Computed values

Na$_{3}$AlGeSe (Cc, No. 9), neutral Na vacancy (6-fold site), simulation box of 24 atoms by DFT (PBEsol) => M$_{tot}$ per cell 1 Bohr magnetons, highest spin moment of any atom 0.081 Bohr magnetons
W3MoSi8 (Cmmm), Ga substituting for Si (next to 1 Mo, 5 Si and 4 W), 1 in 24 by PET-OMat-S (machine-learned potential) => energy of substitution 0.6 eV
WMo$_{3}$SeTe$_{7}$ (P3m1, No. 156) by HSE06@PBE => calculated maximum gap around the Fermi energy 0.811 eV, calculated HOMO-LUMO energy gap ΔE$_{HL}$ 0.811 eV
Na$_{2}$Zn$_{2}$S$_{3}$(010) (P2$_{1}$/c, No. 14), film thickness 3.5 Å by SCAN (remark: doubtful: it includes the strain energy of another functional's geometry) => γ$_{surf}$ 0.4 J/m^2
Al$_{4}$N$_{3}$P (P3m1, No. 156) by DFT (PBEsol) => elastic stiffness constant C$_{33}$ 275.7 GPa, elastic stiffness constant C$_{44}$ 63.31 GPa
SiO2 (C2), Al substituting for Si (site 1 of 3), 1 in 8 by WC => M$_{tot}$ per cell 1 Bohr magnetons, highest spin moment of any atom 0.230 Bohr magnetons
KO3Cl phase II (R3m) by DFT (r2SCAN) (remark: doubtful) => c 8.337 angstrom
TaVN$_{2}$(11$\bar{2}$0) (P$\bar{6}$m2, No. 187), film thickness 5.7 Å by DFT (PBEsol) => average nearest-neighbor distance ⟨d$_{NN}$⟩ 1.992 angstrom, film thickness measured between the outermost atomic centers 4.219 angstrom, min. internuclear distance 1.906 angstrom
GeSi$_{2}$N$_{4}$ (P2$_{1}$/m, No. 11) by DFT (PBEsol) => Ge–neighbour distance averaged over the 4 closest atoms 1.840 angstrom
indium monophosphide, (110) slab, ca. 8 Å thick, outermost phosphorus exchanged for antimony by HSE03 => CBM depth below vacuum 3.6 eV
HfScZr$_{2}$Cu$_{4}$Si$_{8}$ (I4mm, No. 107) by DFT (PBEsol) => density of electronic states g(E) within roughly 0.4 eV on either side of the Fermi level 0.406 states/eV per atom, enthalpy of mixing ΔH$_{mix}$ from the P4mm end members HfZrCu$_{2}$Si$_{4}$ and ScZrCu$_{2}$Si$_{4}$ -0.302 meV atom⁻¹
gamma′-Cu$_{3}$Al(100), film thickness 6.3 Å by DFT (LDA) => E$_{vac}$ − E$_{F}$ 5.0 eV
BiSb$_{3}$Te$_{4}$Se$_{2}$, neutral antisite Sb on the Se sublattice (site 2 of 2) in a sheet, simulation box of 20 atoms by HSEsol => calculated maximum gap around the Fermi energy 0.845 eV, calculated HOMO-LUMO energy gap ΔE$_{HL}$ 0.000 eV
RhBi, (10$\bar{1}$0) slab, ~7 Å thick by DFT (PBEsol) => E$_{vac}$ − E$_{F}$ 4.4 eV
CsLaNF(11$\bar{2}$0) (R3m, No. 160), film thickness 7.7 Å by DFT (PBE) => ionization potential 2.0 eV
In$_{3}$GaSe$_{4}$ (Cm, No. 8), 2D form, 1L by HSE06@PBE => calculated direct band gap 2.435 eV
Bi$_{2}$O$_{2}$ClBr (P2$_{1}$/m, No. 11), 2D form, N = 2 layers by HSE06@PBE => ionization potential 7.9 eV
Cd$_{2}$Hg$_{3}$ZnTe$_{6}$(010) (Cm, No. 8), film thickness 13.5 Å by MACE-MPA-0 (machine-learned potential) => γ$_{surf}$ 0.1 J/m^2
VNbO$_{4}$ (Pmn2$_{1}$, No. 31) by SevenNet-l3i5 (machine-learned potential) => K$_{0}$ 162 GPa
Th4AsP3Te4 (I-42m) by DFT (PBEsol) => highest zone-center phonon frequency of the computed cell 313.0 cm-1
α-germanium(II) selenide (Pnma, No. 62), 2D form, N = 3 layers by rev-vdW-DF2 (remark: doubtful) => cleaving energy 0.5 J/m^2
HfZrSi$_{2}$O$_{8}$ (Cm, No. 8) by hybrid DFT (HSE06) => calculated maximum gap around the Fermi energy 5.863 eV, calculated HOMO-LUMO energy gap ΔE$_{HL}$ 5.863 eV
Ag2CuAl3 (P3m1), neutral Cu-on-Al antisite (next to 3 Ag and 9 Al), 24-atom cell, from the pure elements by PET-OMAD-S (machine-learned potential) => E$_{form}$ -0.1 eV
WSSe (R3m, No. 160), 2D form, N = 4 layers by PBE+D3(BJ) => average nearest-neighbor distance ⟨d$_{NN}$⟩ 2.454 angstrom, thickness between the outermost atoms 21.97 angstrom, average spacing between neighboring layers 6.234 angstrom
HfO2 (P42/nmc), (100) surface, 9.0 Å film by PBE+rVV10L => ionization potential 5.1 eV
PtNiGeSi(010) (P2$_{1}$/m, No. 11), film thickness 3.6 Å by DFT (PBEsol) => E$_{vac}$ − E$_{F}$ 4.4 eV
Sc$_{4}$InN$_{5}$ (C2/m, No. 12), C-on-N substitution (next to 2 In and 4 Sc), 1-in-15 replacement by PET-OMat-S (machine-learned potential) => energy of substitution 3.3 eV
MgCdTe$_{2}$ (P3m1, No. 156), As-on-Te substitution (next to 3 Cd and 1 Mg), 1-in-18 replacement by DFT (LDA) => calculated maximum gap around the Fermi energy 0.994 eV, calculated HOMO-LUMO energy gap ΔE$_{HL}$ 0.000 eV
rock-salt zirconium(III) nitride(110) (Fm$\bar{3}$m, No. 225), film thickness 4.8 Å by DFT (PBE) => γ$_{surf}$ 2.7 J/m^2
Au$_{3}$AgIn (P3m1, No. 156) by PET-MAD-S 1.6 (machine-learned potential) (remark: without LO-TO splitting) => ω$_{max}$(Γ) 146 cm-1
IrAsI (P3m1, No. 156) by optB88-vdW => ΔH$_{f}$ -0.1 eV atom⁻¹
In3PAs2 (C2221) by TPSS => calculated energy band gap 0.2 eV [observed: In3PAs2 (alloy, F-43m): band gap 0.7 eV (0 K, transmission edge and photoluminescence)]